Simulation summary

| Compound | Symmetry | Case | Method | Remark | Result | experiment |
|---|---|---|---|---|---|---|
| yttrium gold oxide Y3AuO | Pnma | (101) facet | r2SCAN+rVV10 | - | surface energy 1.48 J/m² | - |
| rhombohedral bismuth iron oxide | R3c | temperature: 300 | DFT-HSE06 | without scattering by spins | lattice thermal conductivity in its best direction at 300 K by the Boltzmann equation in HSE06 3.52 W/(m K); mean lattice thermal conductivity with one isotope of each element at 300 K by the Boltzmann equation in HSE06 3.41 W/(m K); lattice thermal conductivity along a at 300 K by the Boltzmann equation in HSE06 3.52 W/(m K); lattice thermal conductivity along b at 300 K by the Boltzmann equation in HSE06 3.52 W/(m K); lattice thermal conductivity along c at 300 K by the Boltzmann equation in HSE06 3.17 W/(m K) | thermal conductivity = 2.17 W/(m K) (295 K, optothermal Raman thermometry) |
| Ag5Au4Zn2 | P-1 | (1-12) surface | DFT-r2SCAN | - | surface energy 0.90 J/m² | - |
| intermetallic Li4Ca3 | I4/mmm | - | vdW-DF-cx | - | density 1.19 g/cm³; energy above competing phases 10 meV/atom; states at Fermi level 0.88 per eV per atom | - |
| Gd3AuO6 | P-1 | - | DFT-r2SCAN | - | volume 14.1 Å³ per atom | volume = 14.15 Å³/atom (diffraction) |
| CaNi(CO3)2 | R-3 | - | r2SCAN+U | - | free path beyond which half of the heat is carried at 300 K by the Boltzmann equation in r2SCAN+U 25.7 nm; share of the heat-carrying phonons' scattering that is by four-phonon collisions at 300 K by the Boltzmann equation in r2SCAN+U 9.9 % | - |
| intermetallic TiTa4W3 | P4/mmm | - | DFT-r2SCAN | - | density 16.24 g/cm³; energy above competing phases 57 meV/atom; cohesive energy 7.55 eV/atom; states at Fermi level 1.07 per eV per atom | - |
| TlPaO3 | Pm-3m | - | DFT-r2SCAN | - | bulk modulus 147 GPa | - |
| indium gallium telluride InGa2Te3 | C2/m | - | DFT-r2SCAN | - | bulk modulus 15 GPa | - |
| PbAu3O6 | R-3 | - | DFT-HSE06 | - | computed band gap 0.43 eV | - |
| intermetallic ZrCu2Zn | Fm-3m | - | DFT-r2SCAN | - | phonon-limited resistivity at 300 K along the best direction in r2SCAN 20.60 μΩ cm; ratio of the highest to the lowest resistivity by direction in r2SCAN 1.00; phonon-limited resistivity at 77 K by Ziman's formula in r2SCAN 3.94 μΩ cm; rise of the phonon-limited resistivity with temperature at 300 K in r2SCAN 0.351 % per K; Drude lifetime of the electrons at 300 K in r2SCAN 11.9 fs; plasma energy in r2SCAN 4.46 eV | - |
| thallium niobium oxide Tl3NbO4 | Imm2 | - | r2SCANh | - | energy of formation -1.71 eV per atom | - |
| Mg2SeS | P-4m2 | temperature: 300 | Boltzmann equation in PBEsol | - | mean lattice thermal conductivity at 300 K by the Boltzmann equation in PBEsol 14.93 W/(m K); lattice thermal conductivity in its worst direction at 300 K by the Boltzmann equation in PBEsol 12.67 W/(m K); ratio of the best direction's lattice thermal conductivity to the worst's at 300 K by the Boltzmann equation in PBEsol 1.27; mean width of the phonons, as a share of their frequency, at 300 K by the Boltzmann equation in PBEsol 0.90 %; share of the lattice thermal conductivity that is tunnelling between modes at 300 K by the Boltzmann equation in PBEsol 0.52 % | - |
| chalcopyrite cadmium silicon diarsenide(101) surface | - | - | DFT-r2SCAN | - | surface energy 0.77 J/m² | - |
| defect chalcopyrite HgIn2Te4 | I-4 | - | AMSET without the carriers' screening of phonons (r2SCAN's bands fitted to HSE06's, with spin-orbit coupling) | - | mobility of electrons at 600 K by AMSET 221 cm²/(V s); Seebeck coefficient with 10¹⁹ electrons per cm³ at 600 K by AMSET -153 μV/K; mobility of electrons at 600 K by AMSET along the second-best axis 245 cm²/(V s); rate at which polar phonons scatter electrons in the pure crystal at 600 K 56.5 per ps; share of polar phonons in the pure crystal's scattering of electrons at 600 K 95 %; conductivity with 10¹⁹ electrons per cm³ at 600 K by AMSET 244 S/cm | - |
| wurtzite magnesium telluride | P63mc | - | r2SCAN+rVV10 | - | computed least direct gap 3.15 eV | band gap = 3.49 eV (β, wurtzite, direct) |
| Hf2CSb | P63/mmc | - | DFT-r2SCAN | - | volume 17.3 Å³ per atom | - |
| gallium sulfide Ga2S5 | C2/m | (111) facet | r2SCAN+rVV10 | perhaps lowered by a distortion | surface energy 0.20 J/m² | - |
| tantalum cobalt silicide Ta2Co3Si | P63/mmc | (10-12) facet | DFT-r2SCAN | - | surface energy 2.91 J/m² | - |
| calcium bismuth oxide CaBi2O6 | P-31m | - | DFT-HSE06 | - | net moment 0.00 μB per atom | - |
| intermetallic ZrAuIn | F-43m | - | HSE06 with spin-orbit coupling where it matters, over all directions | - | mean electron mass 0.40 electron masses | - |
| Re2C | R3m | - | DFT-r2SCAN | - | shear modulus 269 GPa; Young's modulus 664 GPa | - |
| BiSbS3 | Pnma | - | DFT-HSE06 | - | computed band gap 1.71 eV | - |
| Zr3WN6 | Cmc21 | - | DD-RSH-CAM with spin-orbit coupling | - | computed excess of the least direct gap over the band gap by DD-RSH-CAM 0.34 eV | - |